{"compound": "triclinic Cs4Zn2SnGeTe8", "space_group": "P-1", "method": "r2SCAN+rVV10", "volume [Å³ per atom]": 39.9}
{"compound": "monoclinic MoB", "space_group": "P2_1/m", "measured": "MoB (I41/amd): volume 10.23 Å³/atom (diffraction)", "method": "r²SCAN", "volume [Å³ per atom]": 10.3}
{"compound": "monoclinic La2Ti3O9", "space_group": "C2/m", "method": "r2SCANh", "volume [Å³ per atom]": 12.4}
{"compound": "tetragonal Sr2SnGeO6", "space_group": "I4/m", "method": "HSE", "volume [Å³ per atom]": 12.0}